| compound | symmetry | method | resistivity at 300 K [μΩ cm] | measured |
|---|---|---|---|---|
| CaNi2P2 | I4/mmm | r²SCAN | 14.1 | - |
| MgTi3N4 | R-3m | GGA-PBEsol | 49.3 | - |
| ScZrP2 | R-3m | r²SCAN | 19.2 | - |
| TiWC2 | P63/mmc | GGA-PBEsol | 29.7 | - |
| LuCo2Si2 | I4/mmm | GGA-PBEsol | 13.6 | - |
| TiNb2 | P-3m1 | r²SCAN | 54.8 | - |
| TcRh4 | R-3m | GGA-PBEsol | 9.0 | - |
| Ti2SiC | P63/mmc | r²SCAN | 17.6 | - |
| Zr6TcAs2 | P-62m | r²SCAN | 151.6 | - |
| WMo3C4 | P-6m2 | GGA-PBEsol | 8.7 | - |
| Li2NiH4 | P4/mmm | GGA-PBEsol | 5.6 | - |
| TiS | P63/mmc | r²SCAN | 50.8 | - |
| LaZn5 | P6/mmm | GGA-PBEsol | 30.2 | - |
| ScNiSn | Pnma | r²SCAN | 31.8 | - |
| Sc2AsSe | R-3m | r²SCAN | 19.0 | - |
| Th2Sb2AsS | Pmma | r²SCAN | 14.8 | - |
| Ca2Cu3Ga | Cm | r²SCAN | 35.1 | - |
| WH | P63/mmc | GGA-PBEsol | 16.2 | - |
| ScPd5H4 | C2 | GGA-PBEsol | 19.9 | - |
| ScCo2B2 | I4/mmm | GGA-PBEsol | 9.5 | - |
| SrMgIn3 | I-4m2 | GGA-PBEsol | 20.8 | - |
| CaNi2SiP | I4mm | r²SCAN | 24.1 | - |
| Ti2MnB2 | P4/mbm | r²SCAN | 17.0 | - |
| MgHf2RuRh2 | P4/mmm | GGA-PBEsol | 22.1 | - |
| NbVB4 | P6/mmm | r²SCAN | 10.5 | - |
| Mg6RhCd2 | P-62m | GGA-PBEsol | 10.1 | - |
| Sc2MoC2N | P63/mmc | GGA-PBEsol | 135.0 | - |
| AlB2-type YB2 | P6/mmm | r²SCAN | 14.6 | resistivity 39 μΩ cm (300 K) |
| ZrTl | P4/mmm | r²SCAN | 14.5 | - |
| fluorite-type NiSi2 | - | r²SCAN | 11.7 | resistivity 50 μΩ cm (295 K) |
| NaMg3In2 | P4/mmm | r²SCAN | 10.0 | - |
| Ba2Hg | I4/mmm | r²SCAN | 39.3 | - |